Simulation summary

Compound; Symmetry; Case; Functional; Remark; Formation energy [eV/atom]; lab value
Mg1 Sc1 Si8 Zr6; C2, monoclinic; -; rVV10; doubtful: it includes the strain energy of another functional's geometry; -0.67; -
In3AlN4; Pmmm; -; MACE-MPA-0 (machine-learned potential); -; -0.02; -
ZrP2O7; Pa-3; -; LAK; doubtful: it includes the strain energy of another functional's geometry; -2.93; -
ordered Hf₀.₅Ti₀.₅O₂; I-4m2, tetragonal; -; r2SCAN+rVV10; doubtful: it includes the strain energy of another functional's geometry; -3.64; HfTiO4 (orthorhombic alpha-PbO2 type, disordered, Pbcn): formation enthalpy -2034 kJ/mol, or -3.513 eV/atom (powder, 298 K, oxide-melt solution calorimetry with tabulated oxide enthalpies)
Al2 C4 Ti3 W3; P-3m1, trigonal; -; PBE; -; -0.38; -
As2Sb2SeTe5; Pm; sheet, 1 layer; PBE+D3(BJ); -; 0.02; -
Bi1 Ge2 Sb3 Te8; Pm, monoclinic; -; rev-vdW-DF2; -; -0.13; -
ordered TiSi₀.₇₅Ge₀.₂₅; Cmmm, orthorhombic; -; PBE; -; -0.50; -
Bi1 S3 Sb1; C2/m, monoclinic; -; PBEsol+D3; doubtful: it includes the strain energy of another functional's geometry; -0.44; -
ε-Ag₃Sn; Pmmn, orthorhombic; -; r2SCAN+rVV10; doubtful: it includes the strain energy of another functional's geometry; 0.01; formation enthalpy -16.8 kJ/mol, or -0.0435 eV/atom (298 K)
Zn1 Zr2; I4/mmm, tetragonal; -; LDA; doubtful: it includes the strain energy of another functional's geometry; -0.15; -
Bi1 Sb2 Sc1 Se3 Te3; Pm, monoclinic; -; revTPSS; doubtful: it includes the strain energy of another functional's geometry; -0.55; -
β-InSe; -; -; PBEsol+D3; -; -0.52; InSe (phase not stated): formation enthalpy -118 kJ/mol (powder, 298.15 K, uncertainty 13 kJ/mol, auxiliary data not documented, oxygen combustion calorimetry)
Mo2Se3Te; -; sheet; LAK; doubtful: it includes the strain energy of another functional's geometry; -0.52; -
Ba4BiAs; Cmcm; -; LDA; doubtful: it includes the strain energy of another functional's geometry; -0.82; -
In1 N6 Sc5; C2/m, monoclinic; -; BLYP; doubtful: it includes the strain energy of another functional's geometry; -1.52; -
As2 Ba1 Cu1 Ni1; I-4m2, tetragonal; -; PBE; -; -0.57; -
Al1 As1 In1 N1; P3m1, trigonal; -; PBE; doubtful: it includes the strain energy of another functional's geometry; -0.05; -
MoO₃-II; P2₁/m, monoclinic; -; LDA; -; -2.26; MoO3 (Pnma): formation enthalpy -755 kJ/mol (298 K)
ordered In₀.₈Al₀.₂N; C2/m, monoclinic; -; PET-OMat-S (machine-learned potential); -; 0.04; -
Cs3RbCl4; Im-3m; -; vdW-DF-cx; -; -2.44; -
C1 Ta1 V1; P3m1, trigonal; -; PBEsol; -; -0.53; -
M-type LuTaO4; C2/c; -; SevenNet-0 (machine-learned potential); -; -3.32; -
TiZr2S6; -; sheet; PET-OMAD-S (machine-learned potential); -; -1.48; -